[r²SCAN] triclinic Lu3Y5O12 in P1 (remark: without LO-TO splitting): top zone-centre optical mode = 601 1/cm
[r²SCAN] triclinic AgMgF6 in P-1 (remark: without LO-TO splitting): top zone-centre optical mode = 580 1/cm
[r²SCAN] orthorhombic TbIr2B2 in Fddd (remark: has imaginary modes; without LO-TO splitting): top zone-centre optical mode = 836 1/cm
[r2SCAN+rVV10] tetragonal MgGa2Te4 in I-42m (remark: without LO-TO splitting): top zone-centre optical mode = 264 1/cm
[r²SCAN] Sn5O(PO4)6 in R-3 (remark: without LO-TO splitting): top zone-centre optical mode = 1248 1/cm
[r2SCAN+rVV10] Ca3TeSe2 in P-3m1 (remark: without LO-TO splitting): top zone-centre optical mode = 251 1/cm
[r2SCAN+U] triclinic PdVF6 in P-1 (remark: without LO-TO splitting): top zone-centre optical mode = 600 1/cm
[r²SCAN] cubic Zn3Sb4O6F6 in I-43m (remark: has imaginary modes; without LO-TO splitting): top zone-centre optical mode = 718 1/cm
[r2SCAN+U] triclinic Mn4SnH2Si4B2O18 in P-1 (remark: without LO-TO splitting): top zone-centre optical mode = 3492 1/cm
[r2SCAN+U] Fe2P2O7 in P-1 (remark: without LO-TO splitting): top zone-centre optical mode = 1114 1/cm
[r2SCAN+rVV10] monoclinic ZrTeSeS in P2_1/m (remark: without LO-TO splitting): top zone-centre optical mode = 322 1/cm
[r²SCAN] orthorhombic sodium niobate in Pna2_1 (remark: without LO-TO splitting): top zone-centre optical mode = 915 1/cm
[r²SCAN] trigonal Zn4MnS5 in P3m1 (remark: without LO-TO splitting): top zone-centre optical mode = 346 1/cm
[r²SCAN] Pb3Ti2O7 in I4/mmm (remark: has imaginary modes; without LO-TO splitting): top zone-centre optical mode = 630 1/cm
[r²SCAN] monoclinic CuMnGaSe3 in Cm (remark: without LO-TO splitting): top zone-centre optical mode = 261 1/cm
[r²SCAN] chalcopyrite Ga0.5Al0.5P (remark: without LO-TO splitting): top zone-centre optical mode = 445 1/cm
[r²SCAN] tetragonal zinc germanium phosphide in P-4m2 (remark: without LO-TO splitting): top zone-centre optical mode = 379 1/cm; vs measured: ZnGeP2 (I-42d): highest zone-centre phonon = 399 cm⁻¹ (optical phonon spectroscopy)
[r2SCAN+U] monoclinic MgCr2Ge4O12 in C2 (remark: without LO-TO splitting): top zone-centre optical mode = 928 1/cm
[r2SCAN+rVV10] rhombohedral ScInSe2 in R3m (remark: has imaginary modes; without LO-TO splitting): top zone-centre optical mode = 277 1/cm
[r²SCAN] tetragonal Ti3Ge in I-4 (remark: without LO-TO splitting): top zone-centre optical mode = 309 1/cm
[r²SCAN] orthorhombic TlMoO2(PO4) in Fddd (remark: without LO-TO splitting): top zone-centre optical mode = 1141 1/cm
[r2SCAN+rVV10] Cs2Rb3KI6 in C2/m (remark: without LO-TO splitting): top zone-centre optical mode = 98 1/cm
[r²SCAN] hexagonal HfPdAs in P-62m (remark: without LO-TO splitting): top zone-centre optical mode = 243 1/cm
[r²SCAN] monoclinic thorium tellurite in P2_1/c (remark: without LO-TO splitting): top zone-centre optical mode = 795 1/cm
[r2SCAN+rVV10] triclinic Gd6CoCl10 in P-1 (remark: without LO-TO splitting): top zone-centre optical mode = 260 1/cm
[r²SCAN] rhombohedral LaRh(BO3)2 in R-3 (remark: without LO-TO splitting): top zone-centre optical mode = 1258 1/cm
[r2SCAN+rVV10] SrCaZnAs2 in Cmc21 (remark: without LO-TO splitting): top zone-centre optical mode = 263 1/cm
[r2SCAN+rVV10] Cu2ZnSnTe3Se in Cm (remark: without LO-TO splitting): top zone-centre optical mode = 208 1/cm
[r2SCAN+U] Mn3OF5 in C2/m (remark: without LO-TO splitting): top zone-centre optical mode = 625 1/cm
[r2SCAN+rVV10] CsGaBr4 in Pnma (remark: has imaginary modes; without LO-TO splitting): top zone-centre optical mode = 295 1/cm
[PBEsol+U] orthorhombic Sr2Cu3O5 in Immm (remark: has imaginary modes; without LO-TO splitting): top zone-centre optical mode = 561 1/cm
[r2SCAN+rVV10] monoclinic PS3F in Pc (remark: without LO-TO splitting): top zone-centre optical mode = 860 1/cm